Simulation summary

monoclinic ordered In$_{0.5}$Ga$_{0.25}$Al$_{0.25}$P (Cm) (-2.4% equibiaxial strain in (100)) was studied in evGW0@PBEsol, where its calculated VBM–CBM gap equals 1.64 eV. When unstrained In0.5Ga0.25Al0.25P (alloy, F-43m) is measured, the band gap is 2.25 eV (disordered alloy, at direct-indirect crossover composition).
SnSi$_{4}$Ge$_{2}$C (#6) (+2% biaxial strain parallel to (001), zero out-of-plane strain) was studied in PET-OMAD-S (machine-learned potential) (remark: without LO-TO splitting), where its highest Γ-point phonon frequency equals 710 cm-1.
PdCa$_{3}$Ba (#221) was studied in PBEsol (remark: without LO-TO splitting), where its highest Γ-point phonon frequency equals 190 cm-1.
PtPdAl2 (Fm-3m) was studied in PBEsol (remark: doubtful: two programs disagree under PBEsol), where its EPC constant λ equals 0.655.
SnSrLi$_{2}$TeSe$_{3}$ (#8) was studied in LDA, where its volume equals 25.2 Å3/atom.
Ru$_{2}$W$_{3}$Ta (#35) was studied in r2SCAN+SOC, where its formation energy equals 0.11 eV atom⁻¹.
Within HSE06+D3(BJ), VCu$_{2}$Te$_{3}$S (#8) is found to have a volume of 23.5 Å3/atom.
Within MACE-MPA-0 (machine-learned potential), GaZn$_{2}$AuBa (#107) is found to have a volume of 23.1 Å3/atom.
Within PBEsol, CuPt-ordered Ga$_{0.5}$Al$_{0.5}$As (pressure: 0.5 GPa) is found to have a volume of 22.7 Å3/atom.
In$_{5}$B$_{2}$Sb$_{7}$ (#119) was studied in PBEsol, where its formation energy equals 0.25 eV atom⁻¹.
baddeleyite-type TaNO (+1.6% biaxial strain parallel to (010), zero out-of-plane strain) was studied in PET-OMAD-S+D3(BJ) (machine-learned potential), where its energy relative to the unstrained structure equals 10.24 meV atom⁻¹ and its average in-plane normal stress (+ tensile, − compressive) equals 9.602 GPa.
Within r2SCAN, Al$_{2}$BiLaO$_{6}$ (#146) (+3% biaxial strain parallel to (0001)) is found to have a lowest Γ-point phonon frequency excluding acoustic modes (imaginary reported as negative) of 64.97 cm-1, an orientationally averaged electronic relative permittivity ε$_{r}$,∞ of 4.988, an orientationally averaged refractive index in the long-wavelength limit of 2.233 and a birefringence (n$_{e}$ − n$_{o}$) of -0.048.
Within PBEsol, Zn$_{2}$MoTa$_{3}$C$_{2}$ (#156) is found to have a formation energy of -0.35 eV atom⁻¹.
ZrTi2N3 (P-6m2) was studied in GAM, where its density of states N(E) averaged over approximately E$_{F}$ ± 0.4 eV equals 0.369 states/eV per atom.
Ga$_{2}$Ir$_{2}$YMg (#164) (-2% biaxial strain parallel to (0001)) was studied in HSE06, where its calculated VBM–CBM gap equals 0.00 eV.
Within HSE06+D3(BJ), ZrTe$_{2}$ (zirconium(IV) telluride) (#166) (-2.4% strain applied along the [11$\bar{2}$0] axis) (remark: without LO-TO splitting) is found to have a highest Γ-point phonon frequency of 237 cm-1.
RhIrTiMg (#216) was studied in BEEF-vdW, where its volume equals 15.0 Å3/atom.
Within PBEsol, rock-salt BaSe (Fm-3m) is found to have an average lattice thermal conductivity at 300 K of 8.153 W/m-K and an average lattice thermal conductivity of the isotopically pure crystal at 300 K of 8.363 W/m-K.
CaNa$_{2}$SiSe$_{4}$ (#121) was studied in HSE06, where its calculated lowest direct bandgap equals 3.103 eV.
Within PBEsol, ScAgAlSn (Pmmm) is found to have an incompressibility of 89 GPa.
Rb2BiSbO4 (C2) (-3% uniaxial strain along [100]) was studied in r2SCAN+SOC, where its volume equals 21.1 Å3/atom.
Within LDA, B2 ZnY (#221) is found to have a volume of 20.9 Å3/atom. Experimentally, ZnY (Pm-3m) has a volume of 22.56 Å³/atom (diffraction).
ZnHg$_{3}$S$_{2}$Te$_{2}$ (#25) (+1.2% biaxial strain parallel to (001)) was studied in r2SCAN+D3(BJ), where its energy relative to the unstrained structure equals 1.131 meV atom⁻¹ and its average in-plane normal stress (+ tensile, − compressive) equals 0.531 GPa.
Within r2SCAN+D3(BJ), C$_{2}$I$_{4}$S$_{2}$ (#14) (remark: without LO-TO splitting) is found to have a highest Γ-point phonon frequency of 774 cm-1.
Sr$_{3}$Ca$_{2}$BaF$_{6}$ (#12) was studied in HSE06, where its volume equals 24.6 Å3/atom.
Within r2SCAN, rhombohedral ordered GeS$_{0.25}$Se$_{0.25}$Te$_{0.5}$ (R3m) (-1% equibiaxial strain in (0001)) is found to have an energy relative to the unstrained structure of 1.454 meV atom⁻¹ and an average in-plane normal stress (+ tensile, − compressive) of -0.920 GPa.
PbCoFeCr (#216) was studied in r2SCAN+rVV10, where its net magnetization equals 1.31 μ_B/atom.
TiTa$_{3}$N$_{2}$ (#156) was studied in PBEsol, where its volume equals 12.9 Å3/atom.
Within vdW-DF2, ZrMg$_{6}$O$_{8}$ (#225) is found to have a Voigt–Reuss–Hill shear modulus of 82.94 GPa, an isotropic Young's modulus in the Voigt–Reuss–Hill (VRH) scheme of 202.5 GPa, a C$_{11}$ of 190.0 GPa, a C$_{12}$ of 86.05 GPa and a C$_{44}$ of 113.5 GPa.
Sr2BaPbS4 (P2/m) was studied in r2SCAN, where its formation energy equals -2.01 eV atom⁻¹.
Within PET-OMat-S (machine-learned potential), LiS (P-1) is found to have a volume of 18.0 Å3/atom.
Li$_{2}$TiF$_{6}$ (lithium hexafluorotitanate) (#162) was studied in SevenNet-0+D3(BJ) (machine-learned potential), where its volume equals 10.3 Å3/atom. Experiment gives Li2TiF6 (P42/mnm) a volume of 10.64 Å³/atom (diffraction).